DFT results

rev-vdW-DF2 run on orthorhombic Ti2F3Br3 (Amm2) finished: average volume per atom = 22.9 Å^3/atom
PET-OMat-S (machine-learned potential) run on rhombohedral RbK2TiCl6 (R-3) finished: average volume per atom = 32.3 Å^3/atom
rVV10 run on triclinic ScSe2 (P-1) finished: average volume per atom = 25.8 Å^3/atom
r2SCAN run on Yb2Co3NiSi4 (C222) finished: average volume per atom = 14.5 Å^3/atom
r2SCAN run on triclinic In3AlN2AsP (P1) finished: average volume per atom = 21.4 Å^3/atom
PBEsol run on KO3Br (R3m) finished: average volume per atom = 16.6 Å^3/atom; vs lab value: volume 16.95 Å³/atom (diffraction)
PBEsol run on FeIr2Pt (I-4m2) finished: average volume per atom = 13.7 Å^3/atom
r2SCAN run on BaSr2LaIn4 (I4/mmm) finished: average volume per atom = 34.1 Å^3/atom
PBEsol run on orthorhombic Mo2W6Cr (Immm) finished: average volume per atom = 15.2 Å^3/atom
PET-OMat-S (machine-learned potential) run on hexagonal Ta5Ti (P-6m2) finished: average volume per atom = 18.4 Å^3/atom
PBEsol run on Zn3PbSe4 (Pm-3m) finished: average volume per atom = 20.9 Å^3/atom
PBEsol run on Hf2Zr3Ti5Zn10 (I4mm) finished: average volume per atom = 16.3 Å^3/atom
SevenNet-0 (machine-learned potential) run on orthorhombic Ti4Ga3 (Cmmm) finished: average volume per atom = 16.5 Å^3/atom
PBEsol run on monoclinic AuCuAl2Te4 (C2) finished: average volume per atom = 28.2 Å^3/atom
r²SCAN+rVV10 run on Mn2GeI6 (P-31m) (remark: not the ground state) finished: average volume per atom = 34.2 Å^3/atom
PET-OMat-S (machine-learned potential) run on cubic VCrIrSi (F-43m) finished: average volume per atom = 12.7 Å^3/atom
PBEsol run on Ta6AuSb (P-4m2) finished: average volume per atom = 17.7 Å^3/atom
PET-MAD-S 1.6 (machine-learned potential) run on orthorhombic VCr (Cmmm) finished: average volume per atom = 12.3 Å^3/atom
HISS run on trigonal Rh2Al2Ge (P-3m1) finished: average volume per atom = 15.0 Å^3/atom
r2SCAN run on tetragonal HfZrPtAu (P4mm) finished: average volume per atom = 19.1 Å^3/atom
r2SCAN run on orthorhombic Zr4Pt2Pd2Al3Ga (Imm2) finished: average volume per atom = 17.2 Å^3/atom
r2SCAN run on half-Heusler ErPtSb finished: average volume per atom = 23.4 Å^3/atom
r²SCAN+rVV10 run on triclinic Mg4ZnSTeSe3 (P1) finished: average volume per atom = 25.8 Å^3/atom
MACE-MPA-0 (machine-learned potential) run on LaYMo2O8 (I-4m2) finished: average volume per atom = 15.9 Å^3/atom